First-principles data

MgCaCl4, two-dimensional (2D) nanosheet by GGA-PBE → mean NN distance 2.575 Å, thickness excluding van der Waals radii 2.823 Å, lattice parameter a 3.880 Å, cell parameter along the b axis 6.779 Å, mean bond length between the Ca site and its 6 nearest neighbours 2.737 Å
CrFeAs2 [No. 164], (0001) biaxial strain, ε = +1.5% by DFT-LDA → net spin moment 0.6 Bohr magnetons per atom
ZnSiO3 [No. 12] by GGA-PBE → V/N 10 Å³ per atom; vs lab value: ZnSiO3 (C2/c): volume 11.05 Å³/atom (diffraction)
Mo2SSe3, sheet by HSE06@PBE → theoretical band gap 2.2 eV
ordered Mg0.5Zn0.5O [No. 156] by GGA-PBE → lowest ω_opt(Γ) (< 0 if imaginary) 129.2 1/cm
ordered Sc0.6In0.4N [No. 139], (001) biaxial strain, ε = -1% by GGA-PBEsol → lowest ω_opt(Γ) (< 0 if imaginary) 102.7 1/cm
ordered In0.75Al0.25As [No. 8] by GGA-PBEsol (remark: without LO-TO splitting) → highest phonon wavenumber at q = 0 (without LO–TO splitting) 330 1/cm
LaScO3 [P3m1] by GGA-PBE → hole effective mass mh* harmonically averaged over directions 1.898 m_e
ZnGeN2 [P21/c] by GGA-PBE → minimum distance from Zn to its nearest neighbors 2.004 Å, distance from zinc to the furthest atom in its first coordination sphere 2.106 Å
InAlN2 [Pmc21] by HSE06@PBE → theoretical minimum direct energy gap 2.336 eV; vs lab value: Al0.5In0.5N (alloy, wurtzite, P63mc): optical gap 2.56 eV (film, sputtered on sapphire, degenerate n-type 10^20-10^21 cm-3, Burstein-Moss shifted)
PbZrO3 [Amm2] by GGA-PBE → V/N 15 Å³ per atom; vs lab value: volume 14.36 Å³/atom (diffraction)
TaSSe [No. 160] by RPBE (remark: doubtful: it includes the strain energy of another functional's geometry) → ΔHf -0.8 eV atom⁻¹
Mo6GaAs [No. 200], (001) biaxial strain, ε = +1% by GGA-PBE → theoretical band gap 0.0 eV
high tridymite (SiO2) by GGA-PBE → theoretical band gap 5.4 eV; vs lab value: SiO2 (amorphous, fused silica): band gap 9.0 eV (298 K)
ordered ZnS0.5Se0.5 [No. 156], (0001) biaxial strain, ε = -0.75% by Stillinger-Weber (force field) → strain energy 1.054 meV atom⁻¹, average in-plane normal stress (+ tensile, − compressive) -1.107 GPa
α-Ta2C, (0001) biaxial strain, ε = +2% by GGA-PBEsol → lattice parameter a 3.160 Å, lattice constant c 4.871 Å, ρ 14.74 g/cc, mean NN distance 2.199 Å, minimum distance from C to its nearest neighbors 2.199 Å, distance from carbon to the furthest atom in its first coordination sphere 2.199 Å; vs lab value: unstrained Ta2C (P-3m1): a = 3.094, c = 4.918 Å, density 15.1 g/cm³ (298 K)